First-principles data

1. bcc V, uniaxially strained by +1% along [001]: PET-OMat-S (machine-learned potential) energy relative to the unstrained cell 0.566 meV/atom, uniaxial stress, positive in tension 1.370 GPa
2. WMoC2 in Imm2: PBE density of states within about 0.2 eV of the Fermi level 0.185 states/eV per atom, mean Fermi velocity 5.271 10⁵ m/s
3. cristobalite-type BAsO4 in I-4, No. 82: PBEsol (remark: doubtful) mean lattice thermal conductivity at 300 K 38.76 W/(m K), lattice thermal conductivity across the c axis at 300 K 40.86 W/(m K), lattice thermal conductivity along the c axis at 300 K 34.56 W/(m K), mean lattice thermal conductivity at 300 K with a single isotope of each element 38.86 W/(m K)
4. Ni2RuGa3 in P-3m1: PBE (remark: doubtful: it includes the strain energy of another functional's geometry) formation energy -0.3 eV per atom
5. delafossite CuAlO2 in R-3m, No. 166, under 8 GPa: PBEsol volume 10 Å³ per atom [expt.: CuAlO2 (R-3m) at ambient pressure: volume = 10.04 Å³/atom (diffraction)]
6. rhombohedral ordered Sc0.5Ga0.5N in R-3m, No. 166: r²SCAN calculated band gap 1.2 eV
7. alpha-alane (AlH3): PET-OMAD-S (machine-learned potential) shear modulus (Hill average) 21.83 GPa, Young's modulus (Hill average) 54.00 GPa, elastic constant C11 73.18 GPa, elastic constant C12 -9.26 GPa, elastic constant C13 29.39 GPa, elastic constant C33 82.96 GPa
8. AgIn in P-6m2: PBE+D3 lowest optical phonon at the zone centre (negative if imaginary) 70.50 cm⁻¹
9. cubic Na3AgBr4 in Pm-3m, No. 221: PBEsol (remark: doubtful) hole mass (harmonic mean over directions) 0.554 m_e
10. antifluorite Li2Se: r²SCAN mean electron effective mass 0.38 electron masses
11. rock-salt BaTe in Fm-3m, No. 225, uniaxial ε_[110] = +1.5%, ε_⊥ = 0: WC (remark: doubtful) mean electron effective mass 0.36 electron masses
12. trigonal Pt2Cu in P-3m1, No. 164: rVV10 calculated band gap 0.0 eV
13. rutile SnO2 in P4_2/mnm, No. 136, relaxed from the Pnnm structure: PBE formation energy -1.6 eV per atom [expt.: formation enthalpy = -138.8 kcal/mol (rutile)]
14. D022-TiGa3 in I4/mmm, No. 139: PBEsol density 7.014 g/cm³, mean distance to the nearest neighbour 2.648 Å, lattice constant a 3.745 Å, lattice constant c 8.677 Å, mean distance from the Ga site to its 12 nearest neighbours 2.793 Å [expt.: a = 3.79 Å (TiAl3 type (DO22))]
15. Nb2TaRu3 in P4/mmm: PBEsol volume 16 Å³ per atom
16. cubic NaSbF6 in Fm-3m, No. 225, under 6 GPa: r²SCAN volume 16 Å³ per atom [expt.: NaSbF6 (Fm-3m) at ambient pressure: volume = 17.13 Å³/atom (diffraction)]
17. HfVB2 in P4/mmm: PBEsol bulk modulus 199 GPa
18. wurtzite SiC: PET-OMAD-S (machine-learned potential) (remark: without LO-TO splitting) highest zone-center phonon frequency 839 cm⁻¹ [expt.: SiC (3-layer polytype, F-43m): highest zone-centre phonon = 795 cm⁻¹ (Raman)]
19. hexagonal WHfN2 in P-6m2, No. 187: PBE density of states within about 0.2 eV of the Fermi level 0.161 states/eV per atom, mean Fermi velocity 2.485 10⁵ m/s
20. trigonal Hf2VCN2 in P3m1, No. 156: PET-MAD-S 1.6 (machine-learned potential) elastic constant C44 176.1 GPa, Poisson's ratio (Hill average) 0.226, longitudinal speed of sound in a polycrystal 6.160 km/s, transverse speed of sound in a polycrystal 3.663 km/s, elastic Debye temperature 544.2 K
21. zinc-blende ZnS, uniaxially strained by -1% along [111]: PBEsol lattice constant a 5.350 Å, density 4.227 g/cm³, mean distance to the nearest neighbour 2.312 Å, shortest distance from Zn to its first shell of neighbours 2.312 Å, longest distance from Zn to its first shell of neighbours 2.318 Å, mean transverse strain 0.248 % [expt.: unstrained ZnS (β, F-43m): a = 5.42 Å, density = 4.09 g/cm³ (300 K)]
22. brucite MgH2O2, under 1.5 GPa: PBE+D3(BJ) bulk modulus 66 GPa [expt.: MgH2O2 (brucite, P-3m1) at ambient pressure: bulk modulus = 39.6 GPa]
23. δ-HAlO2 in Pmn2_1, No. 31: PBE volume 7 Å³ per atom [expt.: volume = 7.05 Å³/atom (diffraction)]
24. tetragonal TiNb2Al in P4/mmm, No. 123: AM05 density of states within about 0.2 eV of the Fermi level 1.030 states/eV per atom, mean Fermi velocity 2.678 10⁵ m/s